Calculated properties

Compound & Space group & Case & experimental value & Theory & Remark & Result \\
\hline
Pt$_{2}$Co$_{2}$SiTi$_{3}$ & #6 & - & - & PET-OMat-S (machine-learned potential) & - & lowest q = 0 optical phonon frequency ν$_{opt}$ (minus sign if imaginary) 51.48 1/cm \\
rutile SnO$_{2}$ & #136 & external pressure of 5 GPa & SnO2 (rutile (cassiterite), P42/mnm) at ambient pressure: highest zone-centre phonon 773 cm⁻¹ (Raman) & PBEsol & without LO-TO splitting & ω$_{max}$(Γ) 764 1/cm \\
AgEuAs & #194 & - & - & PBE & doubtful & DOS within ~0.2 eV of E$_{F}$ 0.608 states/eV per atom; electron spin polarization in an energy window around E$_{F}$ 93.97 % \\
Al$_{3}$Ga$_{2}$Eu$_{3}$ & #194 & - & - & PBE+U & - & maximum spin magnetic moment on a single atom 6.760 μ_B \\